## Si nitride Si-N bond cleavage by OH⁻ (Si(OH)3-N(SiH3)2 cluster, aqueous phase), 1 M etchant, 3 more waters treated explicitly, associative channel
ωB97M-V/SMD//B3LYP-D4 results
remark: this method missed its lab check; ωB97M-V's Si-N barriers are far below those from measured etch rates
maximum Gibbs energy rise from the reactants or any minimum to a later transition state at 25 °C: 68.6 kJ mol⁻¹
common logarithm of the transition-state theory (TST) rate per bond per second in 1 molar etchant at 25 °C: 0.8
per-bond log_10(k_TST/L mol⁻¹ s⁻¹) at 25 °C in the dilute limit: 4.0

## Gd-for-Hf substitution at the (100)-plane 180° ferroelectric domain wall in o-phase (Pca2_1) HfO2, tetragonal order parameter of equal sign on both sides, polar layers in registry, charge q = -1, defect at (0, 0, 0) referred to the nonpolar parent cell, 51 Å² of wall per defect
r²SCAN on r²SCAN+rVV10 geometries results
remark: not checked against measurements; uncorrected for its images' field, which can attract the wall
absolute energy difference between the two domains: 0.005 eV

## layered hexagonal AlN alloyed with Y (25% of the cation sublattice), flat layers imposed, 0 GPa, Al36Y12N48 quasirandom supercell, single configuration
HSE06 on r²SCAN+rVV10 geometries results
remark: this method missed its lab check
computed E_g (counting any defect levels): 2.76 eV

## HfO2 (Pca21), interstitial Ru
r²SCAN with HSE06 band edges results
remark: a lower state may be missing; less sure for a partly filled d or f shell; the host's gap may be too narrow
(+2/+3) triple donor level above the valence band: 1.77 eV
(+2/+3) triple donor level below the conduction band: 4.32 eV
(0/+2) transition level above the valence band: 3.57 eV
(0/+2) transition level below the conduction band: 2.51 eV
(-2/0) transition level above the valence band: 4.62 eV
(-2/0) transition level below the conduction band: 1.46 eV

## polar orthorhombic (Pca21) HfO2 with Mg on 6.25% of the cation sites and Ta on 12.5% of the cation sites, stress-free, one quasi-random Hf26Ta4Mg2O64 cell, single domain, axis 1 the long one and 3 along the polarization as counted from fluorite
r²SCAN+rVV10 results
remark: not checked against measurements
piezoelectric charge constant d33: -2.1 pm/V
piezoelectric charge constant d31: -4.2 pm/V
piezoelectric charge constant d32: -1.7 pm/V
piezoelectric charge constant d15: -3.1 pm/V
piezoelectric charge constant d24: 6.6 pm/V
d33,f of a substrate-clamped film along the c axis: -3.73 pm/V

## LaNi (#63), a < c < b
RPBE results
lattice parameter a: 3.909 Å
length of lattice vector b: 11.102 Å
lattice parameter c: 4.419 Å
expt.: a = 3.907, b = 10.81, c = 4.396 Å (on the paper's own axes)

## gas-phase reaction Nb(NMe2)5 + H2O → Nb(NMe2)4(OH) + HNMe2
PBE0-D3(BJ) results
remark: not checked against measurements
ΔH_rxn at 298 K: -43.4 kJ mol⁻¹
ΔS_rxn at 298 K and 1 bar: 49 J/(mol K)

## the gas-phase reaction SiCl(CH3)3 + SiH(NH2)3 → SiH(CH3)3 + SiCl(NH2)3, second reactant: a molecular model of a hydride on nitride; surface modeled: silicon nitride
ωB97X-D3(BJ) results
entropy of activation at 298 K with respect to the free reactants (singlet channel, 1 bar standard state): -177.5 J/(mol K)
ZPE contribution to ΔH‡ relative to the separated reactants on the singlet surface: 6.1 kJ mol⁻¹

## reaction NbCp(CO)3* → NbCp(CO)2* + CO* on Si-terminated NbSi2(10-12)
RPBE//rev-vdW-DF2 results
remark: the surface itself rearranges; the barrier may be too low, as DFT didn't follow the whole path; the barrier may be far too high, as the path may not begin at the reactant's lowest pose; an earlier saddle may be higher
activation energy (E_a) relative to the adsorbed reactant state: 0.32 eV

## HfAu3 (#59), at the r2SCAN equilibrium geometry, lattice constants ordered a < c < b
r²SCAN + Boltzmann transport with a constant mean free path results
remark: this method missed its lab check; the bands' parts of the mean Hall coefficient nearly cancel, so unequal scattering could change even its sign; so anisotropic that a polycrystal's value can lie far from the mean
295 K Hall concentration (unsigned, from the mean Hall coefficient): 44.5 ×10²² cm⁻³
Hall mobility per nm of mean free path at 295 K: 0.0993 cm2/V·s

## F on O's site in amorphous InGaZnO4, at an O site originally bonded to Ga at 1.83 Å, Ga at 1.85 Å, Zn at 1.96 Å, Fermi level at the conduction band minimum, against ½F2 and ½O2
HSE06 results
remark: a learned potential made the glass; not checked against measurements; one site in one model
E_f (q = +1): -0.21 eV

## aqueous [ZrCl(OH)4(H2O)]⁻ ion, distorted octahedron, spin multiplicity 1
B3LYP-D4/C-PCM with no outer waters results
O–H distance for the bond involving the most positive hydrogen atom: 0.971 Å
vibrational zero-point energy: 191.5 kJ mol⁻¹
coordination number of Zr: 6

## the reaction CHC(O)O* → CC(O)O* + H* on Ru(10-15)
r²SCAN+rVV10//rev-vdW-DF2 results
remark: not checked against measurements
energy change of the surface reaction, each species adsorbed on its own: -0.64 eV

## Si40C44H60 model of a-SiC:H at 42 at% H, reaction Si-CH3 + HF → Si-F + CH4 of one molecule with one Si-CH3 bond, at a representative 1.86 Å Si–C bond, with the attacked Si coordinated by 4 C, and the leaving C by 3 H and 1 Si at 107°, 113° and 114° to that bond
r²SCAN on r²SCAN+rVV10 geometries results
remark: the same calculation in r2SCAN+rVV10 missed its lab check on reaction energies; the glass is a bond-switching model
E(reacted glass) + E(gas-phase by-product) − E(pristine glass) − E(gas-phase reactant): -1.80 eV

## single gas-phase pair of neutral Cu and Br atoms, energies in the center-of-mass system, classical scattering by the repulsive branch of the lowest state identified
scalar-relativistic CCSD(T) results
remark: not checked against measurements
momentum-transfer cross section at 100 eV: 3.63 Å²

## IrAl (#221), free-standing 1.82 nm thick (111) film, 21-layer slab, Al-terminated on both sides
RPBE on rescaled r²SCAN geometries results
remark: not checked against measurements
formation energy per atom relative to the bulk compound at 0 K (chemical potential of excess atoms taken from aluminum metal): 0.107 eV/atom
surface energy per nominal area at 0 K (excess atoms referenced to Al metal): 1.13 J m⁻²

## amorphous In-Ga-Zn oxide (In:Ga:Zn = 5:1:6), O atom (of a hydroxyl; neighbours Zn at 2.09 Å (which has 4 O), In at 2.32 Å (6 O), In at 2.39 Å (5 O); H at 0.968 Å; 0.97 Å from the defect) at interstitial H (charge +1; as a hydroxyl; nearest metals Zn at 2.6 Å, In at 2.7 Å, In at 2.7 Å, In at 2.9 Å and Zn at 2.9 Å)
r2SCAN results
remark: not checked against measurements; a learned potential made the glass; without the cell's charged background, about 0.2 eV higher per unit of positive charge; with the core hole its sign may differ
initial-state chemical shift of the O 1s binding energy from its mean in the defect-free film: 1.21 eV
initial-state ΔBE(O 1s) vs. the same atom without the defect: 1.54 eV

## clean (111) surface of iridium, Ga atom (bonded to 3 C) of intact adsorbed GaMe3, θ = 0.98 nm⁻²
RPBE ΔSCF on r²SCAN+rVV10 geometries results
remark: its lab check passed, but had no case like this; its calibration, in a metal, may not carry over; at best metastable, as a reacted form is lower; a charge-transfer final state, so the main line may lie higher
Ga 2p3/2 XPS peak position on a Fermi-referenced binding-energy scale calibrated with one measured line: 1117.06 eV

## amorphous InZnO_x (In/Zn = 1/1), O atom (bonded to 4 In; 3.48 Å from the defect) at interstitial H (charge -1; as H on metal; nearest metals Zn at 1.7 Å, In at 1.8 Å, In at 3.1 Å, Zn at 3.1 Å and In at 3.3 Å)
r2SCAN results
remark: not checked against measurements; a learned potential made the glass; usually not the lowest form at this charge; includes a lasting rearrangement of the glass; without the cell's charged background, about 0.2 eV higher per unit of positive charge; with the core hole its sign may differ
initial-state chemical shift of the O 1s binding energy from its mean in the defect-free film: 0.25 eV
initial-state ΔBE(O 1s) vs. the same atom without the defect: 0.00 eV

## WSi2 thermal ALD with alternating W(C6H6)2 and Si3H8 pulses, W(C6H6)2 first, on Si-terminated tetragonal WSi2(112), doses: 10 Pa for 2 s then 100 Pa for 10 s, with 5 s purges
a mean-field microkinetic model on r²SCAN+rVV10//rev-vdW-DF2 (worse than guessing on published processes) results
remark: this model missed its lab check; the model has no sink for the precursor's carbon, so any that stays limits growth; saturation is unsure, as dense layers rebuild the surface; no growth of WSi2, with solid SiC favoured; that may be false, as this functional puts deposition too far uphill; the lack of growth may be false, as a ligand can't leave in the model
net Si deposition per ALD cycle at 100 °C: 0.00 atoms/nm²
net W deposition per ALD cycle at 100 °C: 0.00 atoms/nm²

## formation of Mo(HF)(NH)F2* from Mo(NH2)F3* on the Mo/N-terminated (001) surface of β-Mo2N
harmonic transition-state theory on rev-vdW-DF2 results
remark: this method missed its lab check on barriers; only an estimate, as no saddle converged
log10 of the forward rate constant in s⁻¹ at 200 °C: -7.8
log10 of the forward rate constant in s⁻¹ at 300 °C: -3.9
log10 of the forward rate constant in s⁻¹ at 400 °C: -1.1
log10 of the reverse rate coefficient in s⁻¹ at 300 °C: 13.1

## amorphous Al2O3 between Mo(110) electrodes, Mo atom (bonded to 2 O at 2.11 to 2.19 Å and 7 Mo at 2.68 to 3.18 Å; in the electrode's outer plane) in a stack
r²SCAN ΔSCF results
remark: atoms' shifts narrowly missed their lab check; one small model of the interface; the stack has a lower, rebuilt form
Fermi-level-referenced Mo 3d5/2 binding energy (calibrated with one measured line): 228.24 eV
Mo 3d core-level shift (CLS) with respect to the mean line inside the electrode: 0.17 eV

## hydroxylated m-ZrO2(-111) with 4.5 bridging OH/nm², tricarbonyl(trimethylenemethane)ruthenium adsorbed on a full inhibitor layer of aniline (bound by aniline + OH* → C6H6N* + H2O; 2.3 per nm²), simulation cell cross-section 1.33 nm²
transition-state theory on optB88-vdW//r²SCAN+rVV10 results
remark: not checked against measurements; with estimated vibrations
Arrhenius activation energy of molecular desorption at 250 °C: 0.97 eV
base-10 logarithm of the rate constant for desorption of the intact molecule in s⁻¹ at 150 °C: 5.9
base-10 logarithm of the rate constant for desorption of the intact molecule in s⁻¹ at 250 °C: 8.1
base-10 logarithm of the rate constant for desorption of the intact molecule in s⁻¹ at 350 °C: 9.6

## O-segregated Cu(111)/3C-SiC(-1-1-1) coincidence interface, C-terminated, most open Cu site substituted (one solute per 0.72 nm²), 13:9 commensurate cells, misorientation 13.9°, SiC strains -1.4% and -1.4%
r2SCAN results
remark: not checked against measurements; an idealized interface, with no sites tried inside the SiC
solute segregation energy, referenced to an interstitial site in bulk Cu (negative values favour segregation): 0.26 eV